Simulation summary

crystal & space group & system & theory & volume per atom [Å³ per atom] & measured \\
\hline
L12 FeNi$_{3}$ & - & -1% (001) biaxial strain & EAM (force field) & 10 & unstrained FeNi3 (Pm-3m): volume 11.14 Å³/atom (diffraction) \\
ordered In$_{0.5}$Ga$_{0.5}$P & R3m, no. 160 & +2% (0001) biaxial strain & CHGNet 0.3.0+D3(BJ) (machine-learned potential) & 23 & - \\
Pb$_{2}$Si$_{4}$C$_{5}$Ge & P3m1, no. 156 & - & r2SCAN+rVV10 & 14 & - \\
yttrium monoaluminate & R-3c, no. 167 & +0.75% (0001) biaxial strain & DFT-PBEsol & 10 & unstrained YAlO3 (P63/mmc): volume 12.34 Å³/atom (diffraction) \\
InGaSnO$_{5}$ & P2/m, no. 10 & - & SevenNet-l3i5 (machine-learned potential) & 13 & - \\
Hg2AsF & P3m1 & - & PBE+D3(BJ) & 23 & - \\
Cd3ZnS2Se2 & P3m1 & - & DFT-PBE & 26 & - \\
HfSi$_{2}$O$_{6}$ & C222, no. 21 & external pressure of 2 GPa & PET-OMAD-S (machine-learned potential) & 17 & - \\
CaPbTi$_{2}$O$_{6}$ & P4/mmm, no. 123 & - & MACE-MPA-0 (machine-learned potential) & 12 & - \\
Ga3As2Sb & Imm2 & -1% biaxial strain in the (100) plane & DFT-PBE & 25 & - \\
Ga1 In2 Tb1 & #225 & - & DFT-PBEsol & 24 & - \\
PtCoNi2 & R3m & - & PET-OMat-S (machine-learned potential) & 12 & - \\
cubic CsPbBr3 & Pm-3m & +0.75% biaxial strain in the (001) plane & AM05 & 43 & unstrained CsPbBr3 (Pm-3m): volume 40.45 Å³/atom (diffraction) \\
MgLa$_{6}$Al & P4/mmm, no. 123 & +2% axial strain in the [001] direction & DFT-PBEsol & 31 & - \\
LuGa$_{2}$AlO$_{6}$ & R3, no. 146 & - & MACE-MPA-0 (machine-learned potential) & 10 & - \\
rock salt sodium fluoride & Fm-3m, no. 225 & +1% (111) biaxial strain & DFT-PBE & 13 & unstrained NaF (Fm-3m): volume 12.49 Å³/atom (341 K, diffraction) \\
LiLaV2O7 & I-4m2 & +3% uniaxial strain along [110] & DFT (r2SCAN) & 12 & - \\
ordered HfSn$_{0.5}$Ge$_{0.5}$O$_{4}$ & Cmmm, no. 65 & +0.75% (010) biaxial strain & DFT-PBEsol & 12 & - \\
HfSnS$_{2}$Se$_{2}$ & P3m1, no. 156 & -1.2% (0001) biaxial strain & DFT (LDA) & 22 & - \\
In2AlSb3 & I-4m2 & - & PET-MAD-S 1.6 (machine-learned potential) & 33 & - \\
K$_{5}$TeCl$_{3}$ & P-62m, no. 189 & - & PET-OMAD-S (machine-learned potential) & 45 & - \\
MgCdAl4O8 & F-43m & -1.5% biaxial strain in the (001) plane & SevenNet-0 (machine-learned potential) & 10 & - \\
ordered Al$_{0.25}$In$_{0.5}$Ga$_{0.25}$As & P-42m, no. 111 & +0.8% axial strain in the [001] direction & DFT (r2SCAN) & 26 & - \\
α-sodium trioxovanadate(V) & - & +1% (100) biaxial strain & DFT-PBEsol & 14 & unstrained NaVO3 (Cc): volume 13.74 Å³/atom (diffraction) \\